Task: estimate the optB88-vdW result for Al1 As1 Ga1 Sb1 (R3m, rhombohedral).
Answer: E_form -0.3 eV atom⁻¹

Task: estimate the PBEsol result for CsRb2InBr2Cl2 (P2/m) (remark: doubtful: the cell and its end members may not have kept one structure).
Answer: energy relative to the composition-weighted average of CsRb2InBr4 and CsRb2InCl4 in their P2/m forms 14.61 meV atom⁻¹

Q: What does SCAN give for GeSiC2 (R3m)?
A: The calculated band gap is 0.6 eV.

Q: What does mBEEF give for F6 Hg1 Mg1 Rb2 (Fm-3m, cubic)?
A: The E_form is -2.8 eV atom⁻¹.

Q: What does PBEsol+DMFT give for La1 Pt2 Ti1 Zn1 (I-4m2, tetragonal) ((100) biaxial strain, ε = +0.75%)?
A: The largest local d moment surviving at long times in the paramagnet is 0.324 μB, the largest unscreened (instantaneous) d-shell local moment is 1.645 μB and the quasiparticle mass renormalisation is 1.155.

In experiments on NaN3 (R-3m), the static permittivity is 6.4.
Q: What does r2SCAN give for alpha-sodium azide?
A: The static k value is 5.

Q: What does PBEsol give for Cl1 I5 In2 Pb1 (P1, triclinic)?
A: The volume is 39 A^3/atom.

Task: estimate the r2SCAN result for Ge1 W1 (P213, cubic) (-4.5% [111] uniaxial strain, lateral dimensions fixed) (remark: without LO-TO splitting).
Answer: highest Γ-point phonon frequency 330 1/cm

Task: estimate the HSE06 result for Cu1 Ga1 Mo2 (Pmmm, orthorhombic) (at the lattice parameters of V2CuGa) (remark: without LO-TO splitting).
Answer: highest Γ-point phonon frequency 322 1/cm

Task: estimate the rSCAN result for ScV2N2 (Immm) (remark: doubtful: it includes the strain energy of another functional's geometry).
Answer: E_form -1.4 eV atom⁻¹

Q: What does r2SCAN give for Mo1 N3 Nb1 Zr1 (P6322, hexagonal)?
A: The ab-plane electron-phonon resistivity at 300 K is 69.74 μΩ-cm, the phonon-limited electrical resistivity ρ_c at 300 K is 74.20 μΩ-cm, the electron-phonon coupling strength λ is 0.740 and the electron mean free path at 300 K is 3.946 nm.

Task: estimate the optB88-vdW result for Ca1 Hf1 N2 (P4/nmm, tetragonal).
Answer: elastic tensor component C13 88.24 GPa, elastic tensor component C33 195.0 GPa, elastic tensor component C44 47.78 GPa and Voigt-Reuss-Hill Poisson ratio ν_VRH 0.336

Q: What does PET-MAD-S 1.6 (machine-learned potential) give for Al3 Ru2 (I4/mmm, tetragonal) (-4.5% (110) biaxial strain, out-of-plane dimension fixed)?
A: The elastic strain energy is 82.80 meV atom⁻¹ and the average in-plane stress (σ_xx + σ_yy)/2 (tensile > 0) is -24.43 GPa.

Task: estimate the HISS result for C2 Si2 Ta1 V3 (P3m1, trigonal).
Answer: calculated band gap 0.0 eV

Task: estimate the r2SCAN result for CaAlGa3 (I-4m2).
Answer: calculated band gap 0.0 eV

Task: estimate the BEEF-vdW result for Rh9 Ta2 Zr1 (P-3m1, trigonal).
Answer: E_form -0.6 eV atom⁻¹

When MgV2O6 (C2/m) is measured, the highest zone-centre phonon is 925 cm⁻¹ (powder, Raman).
Q: What does r2SCAN give for MgV2O6 (magnesium metavanadate) (Amm2, orthorhombic) (remark: without LO-TO splitting)?
A: The highest Γ-point phonon frequency is 1077 1/cm.

Task: estimate the HSE06 result for Mn2 O6 Zr1 (P-31m, trigonal) (pressurized to 7.5 GPa) (remark: not the ground state).
Answer: cell parameter a 4.797 Å, c lattice constant 4.495 Å, ρ_calc 5.506 g/cm^3, mean NN distance 1.886 Å, shortest center-to-vertex distance in the Mn coordination polyhedron 1.861 Å and maximum distance from Mn to its first-shell neighbors 1.861 Å

Q: What does HSE06+D3(BJ) give for Al1 Bi1 Br1 S4 Sb1 (Cm, monoclinic) ((001) biaxial strain, ε = -2.4%)?
A: The softest optical mode frequency at q = 0 (negative if unstable) is 59.60 1/cm.

Q: What does MGGAC give for Sn4ZrS4Se6 (P3m1)?
A: The electron band mass is 0.64 m₀.

Q: What does HSE06 give for Ca1 Ge1 In4 Se8 (R3m, rhombohedral)?
A: The electronic density of states near the Fermi level (within about 0.4 eV) is 0.113 states/eV per atom.

Task: estimate the rVV10 result for As4 O2 S3 Se1 (P1, triclinic).
Answer: E_form -0.5 eV atom⁻¹

Q: What does LDA give for Co2 Ni1 P6 Si3 (C2, monoclinic)?
A: The calculated band gap is 0.0 eV.

Task: estimate the HSE06 result for Ag1 Al4 (I4/m, tetragonal).
Answer: electronic density of states near the Fermi level (within about 0.2 eV) 0.290 states/eV per atom